scheelite-type NaIO4 by r²SCAN → total (electronic + ionic) dielectric constant 8.1; vs expt.: static permittivity = 6.3 (scheelite structure, polycrystal, 298 K)
ZrBi2 (I4/mcm) by r²SCAN → magnetic moment per atom 0.00 Bohr magnetons per atom
TiO (Pm-3m) by r2SCAN+rVV10 → magnetic moment per atom 0.20 Bohr magnetons per atom
Pt2ZrSe6 (P-3m1) by r2SCAN+rVV10 → ΔEf -0.82 eV/atom
Mg4In4Sn (I4/mmm) by r²SCAN → ΔEf -0.10 eV/atom
Ba2Bi2Sb (Imm2) by PBEsol → ω_log 6.2 meV, London penetration depth λL in the clean limit 79 nm, coherence length ξ of the defect-free superconductor 78 nm, relative spread of the superconducting gap Δk across the Fermi surface 65 %, electron–phonon coupling constant times mean square phonon energy 58 meV²
K2Li2GeSe4 (C222) by r²SCAN → mean atomic volume 25.8 Å³/atom
TmRhO3 (Pnma) by r²SCAN (remark: 4f moments left out) → magnetic moment per atom 0.00 Bohr magnetons per atom
La2(CN2)NCl (Cmmm) by r²SCAN (remark: without LO-TO splitting) → highest optical phonon frequency at Γ 2091 cm^-1
MgSnGeO5 (C2/c) by r²SCAN → mh* along the lightest direction 2.06 m₀, effective hole mass mh* along the direction of largest mass 21.76 m₀, hole density-of-states effective mass 8.42 m₀, energy separation to the next band at the valence band maximum 0.50 eV, minimum VB1–VB2 splitting over states near the VBM 0.13 eV, energy separation between the VBM and the opposite-spin valence band edge 0.00 eV
BaGa2H2 (P-3m1) by r2SCAN+rVV10 → ħω_p (largest principal component) 1.39 eV, ratio of the second-smallest to the smallest plasma frequency 1.3
LiCaAcN2 (P3m1) by r2SCAN+rVV10 → total (electronic + ionic) dielectric constant 25.3
ullmannite-type PdSbTe by PBEsol → electron–phonon coupling constant times mean square phonon energy 60 meV², ω_log 10.9 meV
YNi2SiP (I4mm) by PBEsol → bulk resistivity at room temperature 12.7 μΩ cm
TeO2 (Fdd2) by HSE06 → high-frequency relative permittivity 4.05, min ω_opt(Γ) 135 cm^-1, max. Gamma-point phonon frequency (incl. LO/TO splitting) 789 cm^-1; vs expt.: TeO2 (alpha, tetragonal paratellurite, P41212): electronic permittivity = 5.38 (single crystal, along c, 300 K, FT-IR reflectance)
CaMgSi (Pnma) by r²SCAN → magnetic moment per atom 0.00 Bohr magnetons per atom